First-principles data

formula  symmetry  system  experiment  method  remark  result
ordered Ba0.5Ca0.5HfO3  P4/mmm  -  -  GGA-PBE  doubtful  direction-averaged hole mass mh (harmonic mean) 1.291 mₑ
ordered Pt2Ge0.5Si0.5  Pmmn  -  -  GGA-PBE  -  density of states within about 0.4 eV of the Fermi energy 0.411 states/eV per atom
WSSe  -  sheet  -  HSE06 hybrid DFT  -  calculated Eg^dir 2.338 eV
anatase titania  I4_1/amd  under biaxial strain of +3% in the (001) plane  unstrained TiO2 (I41/amd): volume 11.36 Å³/atom (diffraction)  PET-MAD-S 1.6 (machine-learned potential)  -  volume per atom 11.6 A^3/atom
CaLa2SnO6  R-3  at p = 3 GPa  -  GGA-PBEsol  -  lowest optical phonon frequency at Γ (imaginary shown as negative) 92.50 cm-1; average electronic part of the relative permittivity 4.511; n_avg (long-wavelength limit, mean over directions) 2.124; optical birefringence (extraordinary minus ordinary) -0.088
Y2MnCoPb2  P-4m2  -  -  GGA-PBE  doubtful: it includes the strain energy of another functional's geometry  formation energy per atom -0.13 eV atom⁻¹
ordered Cd0.2Zn0.8Se  I-4m2  -  Cd0.2Zn0.8Se (alloy, zincblende, F-43m): band gap 2.37 eV (film, 300 K, spectroscopic ellipsometry)  HSEsol  -  calculated band gap Eg 1.87 eV
MoSeTe  P-6m2  -  -  GGA-PBE  -  electron effective mass 0.70 mₑ
ordered In0.75Ga0.25Te  -  sheet, in-plane εxx = εyy = +4.5%  -  HSE06@PBE  doubtful  valence band maximum below the vacuum level 5.51 eV
AgSb2AlS5  P3m1  -  -  DFT-LDA  -  formation energy per atom -0.47 eV atom⁻¹
CoSBr  Pmmn  -  -  vdW-DF  -  density of states within about 0.2 eV of the Fermi energy 0.342 states/eV per atom
ordered Ge0.25Si0.75O2  C2/m  uniaxial strain ε = -1% along [001]  -  DFT-LDA  -  electron effective mass 0.49 mₑ